Calculated properties

Crystal & Space group & Case & Theory & Remark & Result & expt. \\
\hline
bixbyite indium oxide & Ia-3 & Mo incorporated on the In sublattice, 6-fold O-coordinated In site, mean distance 2.19 Å, total magnetic moment 1 μB for q = +2 and 2 μB for q = +1, metastable configuration for q = +2 & DD-r²SCAN & such values missed their lab check & vertical emission energy if radiative (electron capture at charge +2) 0.13 eV; vertical photoionization energy (electron release from charge +1) 2.01 eV & - \\
the gas-phase dissociative ionization e⁻ + AlHPh → AlPh⁺ + H + 2 e⁻ & - & - & ωB97M-V//ωB97X-D3(BJ) & not checked against measurements & thermochemical threshold energy at 0 K 9.40 eV & - \\
bare InP(110) & - & reaction PH2C(CH3)3(g) → PHC(CH3)3* + H* (dissociative adsorption; PHC(CH3)3 goes to the In atom and H to the P atom) at two bonded surface atoms (bare In and bare P), simulation cell of area 1.47 nm² & transition-state theory on RPBE//r²SCAN+rVV10 & r2SCAN+rVV10 missed its lab check on barriers & log10 of the rate constant of crossing the barrier in s⁻¹ (from the adsorbed state, 400 °C) 4.7; log10 of the rate constant of crossing the barrier in s⁻¹ (from the adsorbed state, 550 °C) 6.2 & - \\
non-crystalline In-Ga oxide of metal composition In:Ga = 1:1 & - & Ga atom (bonded to 5 O; 2.49 Å from the defect) at interstitial H (charge +1; as a hydroxyl; nearest metals Ga at 2.3 Å, Ga at 2.3 Å, Ga at 2.5 Å, Ga at 2.9 Å and In at 3.2 Å) & LAK on r²SCAN geometries & such values missed their lab check; a learned potential made the glass & quadrupole coupling C_Q of ⁷¹Ga 19.4 MHz & - \\
reaction Mo(PhEt)* → Mo* + PhEt* on Mo(110) precovered with 8.0 O per nm² & - & 1.12 nm² cell, PhEt: ethylbenzene & harmonic transition-state theory on optB88-vdW//rev-vdW-DF2 & the same calculation in rev-vdW-DF2 missed its lab check on clean surfaces' barriers; the layer rearranges into a higher form than its reference, and a lower one may exist; only an estimate, as no saddle converged & log10 of the backward rate constant in s⁻¹ (300 °C, per site at unit coverages) 1.7 & - \\
gas-phase reaction GaH2(NMe2) → GaH(NMe2) + H & - & - & a collision-limit estimate on PBE0-D3(BJ) & not checked against measurements & log10 of an upper bound on the high-pressure rate constant in s⁻¹ (200 °C) -19.3; log10 of an upper bound on the high-pressure rate constant in s⁻¹ (300 °C) -13.0; log10 of an upper bound on the high-pressure rate constant in s⁻¹ (400 °C) -8.5 & - \\
low-density amorphous InGaZnO$_{4}$ (4.75 g/cm³) & - & O atom (bonded to 2 In and 1 Zn at 1.87 to 2.10 Å), melt-quench model no. 4, without defects & LAK on r²SCAN geometries & such values missed their lab check; a learned potential made the glass & quadrupole coupling C_Q of ¹⁷O 4.50 MHz & - \\
P2O5-SiO2 glass with an atomic ratio Si:P of 8:1 (model composition Si$_{32}$P$_{4}$O$_{74}$) & - & reaction Si-O + H2O → Si-OH + H-O of one molecule with one Si-O bond, single reaction site picked for a low TS: breaking bond 1.62 Å, first shell of attacked Si 4 O, first shell of leaving O 2 Si, angle at leaving atom 132° & r²SCAN on r²SCAN+rVV10 geometries & the same calculation in r2SCAN+rVV10 missed its lab check on reaction energies; the glass is a bond-switching model & reaction energy (from the free gas and the empty glass, negative if favourable) -0.24 eV & - \\
monoclinic HfO2 & P21/c & N on O's site next to Sn on Hf's site, charge -1, on the O site with 4 Hf at 2.14 to 2.25 Å & DFT (r2SCAN) & such values missed their lab check, which had only other elements; the frozen core may make Hf's shifts 10 to 20% too large & initial-state Hf 4f binding-energy shift from the perfect crystal (one atom 2.6 Å from the defect's centre) -0.49 eV; initial-state Hf 4f binding-energy shift from the perfect crystal (one atom 2.8 Å from the defect's centre) -0.55 eV; initial-state Hf 4f binding-energy shift from the perfect crystal (one atom 3.0 Å from the defect's centre) -0.31 eV; initial-state Hf 4f binding-energy shift from the perfect crystal (one atom 3.6 Å from the defect's centre) -0.31 eV & - \\
Ta at the [0001]-tilt Σ7 (21-30) symmetric grain boundary in hcp Ru & - & number of solute atoms per unit GB area = 1.64 nm⁻² & DFT (r2SCAN) & this method missed its lab check & segregation energy from its most stable site in bulk Ru (negative if bound) (most stable site) -1.02 eV & - \\
surface-fluorinated monoclinic ZrO$_{2}$(-111) (F coverage: 18.0 atoms/nm²) & - & reaction Zr(OCH3)3* + F* + CH3OH(g) → Zr(OCH3)4* + HF(g) at a top Zr atom (originally bonded to already come out onto the surface, 6.4 Å from its site, and has 6 F), with surface reconstruction, 1.33 nm² surface cell & ωB97M-V//r²SCAN+rVV10 & not checked against measurements; includes a rearrangement of the surface; the surface has many rebuilt forms, and lower ones may exist; the surface is metastable, as it has a lower form & reaction energy of the ligand's uptake 0.24 eV & - \\
layered hexagonal (held flat) GaN with La on 8.33% of the cation sites & - & clamped to the wurtzite phase's (0001) plane at +3% biaxial strain, one quasi-random Ga44La4N48 cell & r²SCAN+rVV10 & - & volume per cation site 23.79 Å³; c/a ratio 1.467; mean in-plane stress (positive if tensile) -3.0 GPa & - \\
SiIOCH(CH$_{2}$N(CH$_{3}$)$_{2}$)(CH$_{3}$) adsorbate on Si-terminated NiSi$_{2}$(111) & - & - & r²SCAN+rVV10//rev-vdW-DF2 & the same calculation in rev-vdW-DF2 missed its lab check & formation energy (against CH4(g), NH3(g), H2O(g), SiH4(g), HI(g) and H2(g)) 2.32 eV & - \\
monoclinic (P21/c) HfO2 with Sr on 6.25% of the cation sites and compensating vacancies on 3.12% of the O sites & - & clamped to the polar phase's (111) plane at 0% biaxial strain, in its own lowest orientation, one quasi-random Hf30Sr2O62 cell & HSE06 on r²SCAN+rVV10 geometries & not checked against measurements; the monoclinic phase is strongly distorted & computed band gap (counting any defect levels) 5.23 eV & - \\
B2 nickel monoaluminide & Pm-3m & Mg incorporated on the Al sublattice & DFT-PBEsol & not checked against measurements & isotropic principal value of the elastic dipole (positive if it expands the crystal) 3.4 eV & - \\
the reaction Si3H8* → SiH3SiHSiH3* + H* on Ru/Si-terminated CsCl-type RuSi(110) precovered with 1.2 dmbd per nm² & - & 1.7 nm² cell, dmbd: 2,3-dimethylbutadiene & optB88-vdW//rev-vdW-DF2 & the same calculation in rev-vdW-DF2 missed its lab check on clean surfaces' barriers; an adsorbate has partly split; it may split as it lands; the surface itself rearranges & activation barrier from the adsorbed reactant 0.71 eV & - \\
cubic indium arsenide & F-43m & indium vacancies, [defect] = 1×10²⁰ cm⁻³, q = -3, ignoring scattering from mobile carriers & PBEsol (partly with r²SCAN force constants) + T-matrix and Boltzmann transport & the same calculation in r2SCAN missed its lab check on dopants that give free carriers; the defect's scattering is probably a little low; from a small supercell, whose images affect the defect strongly; the host's gap nearly or wholly closes in this functional; a lower structure may have been missed; this charge state may not be the stable one & lattice thermal conductivity at 300 K (free paths limited by boundaries to 20 nm) 1.91 W/(m K); lattice thermal conductivity at 300 K (free paths limited by boundaries to 100 nm) 2.92 W/(m K); lattice thermal conductivity at 300 K (free paths limited by boundaries to 1000 nm) 4.47 W/(m K) & - \\
interstitial N at the (011) twin boundary in C54 TiSi2 & - & 0.88 solute atoms per nm², with a the shortest axis and c the longest & LAK + Landauer transport & the same calculation in r2SCAN missed its lab check on pure metals' clean boundaries; may not be converged & specific resistance added to the clean boundary's 0.181 fΩ m²; specific resistance 0.991 fΩ m²; mean electron reflection probability 37.9 %; Landauer conductance per area 0.3825 ×10¹⁵ S/m² & - \\
gaseous GaCl2(NHtBu) & - & name: (tert-butylamido)dichlorogallium & ωB97M-V//ωB97X-D3(BJ) & the ion is at best metastable & change in the cation's energy on relaxing from the neutral's geometry -0.47 eV & - \\
amorphous multicomponent oxide with In, Ga and Zn cations in a mole ratio of 4:1:1 & - & In atom (bonded to 6 O; 3.64 Å from the defect) at an O vacancy holding two H (charge +2; as one H on metal and a hydroxyl; the missing O was bonded to 3 In and 1 Zn; nearest metals Zn at 1.9 Å, In at 2.1 Å, In at 2.2 Å, In at 2.4 Å and In at 3.6 Å) & LAK on r²SCAN geometries & such values missed their lab check, which had only other elements; a learned potential made the glass & quadrupole coupling C_Q of ¹¹⁵In 98 MHz & - \\
LuPd$_{2}$Si & Pnma & r2SCAN-optimized geometry, lattice parameters a > b > c & DFT-PBEsol & - & product ρλ of resistivity and mean free path (constant mean free path, along a) 34.3 ×10⁻¹⁶ Ω m²; product ρλ of resistivity and mean free path (constant mean free path, along b) 18.6 ×10⁻¹⁶ Ω m²; product ρλ of resistivity and mean free path (constant mean free path, along c) 43.4 ×10⁻¹⁶ Ω m²; product ρλ of resistivity and mean free path (constant mean free path, from the conductivity's mean over directions) 28.3 ×10⁻¹⁶ Ω m² & - \\
second intermediate in Si–Ge bond cleavage of SiF$_{3}$-GeH$_{3}$ (SiGe cluster model) by HF in water & - & 3 further explicit waters, etchant at 1 mol/L, associative path; at this point: with the bond broken and a new group on the center & B3LYP-D4/C-PCM & - & Si-Ge distance (bond to the leaving group) 3.865 Å & - \\
the aqueous cleavage of the Ge-Ge bond of GeH2(GeH3)-GeH3 (a cluster model of germanium) by HF2⁻ & - & 3 further explicit waters, etchant at 1 mol/L, direct path with no adduct & PBE0-D3(BJ)/SMD//B3LYP-D4 & this method missed its lab check & Gibbs energy of the reactant complex relative to the separated reactants (25 °C) 28.4 kJ/mol; Gibbs energy of the transition state relative to the separated reactants (Ge-F forms, Ge-Ge breaks and H transfer, 25 °C) 152.2 kJ/mol; Gibbs energy of the product complex relative to the separated reactants (25 °C) 59.6 kJ/mol & - \\
ScAg$_{2}$In & Fm-3m & - & DFT-PBEsol & - & lattice constant a 6.678 Å & a = 6.72 Å \\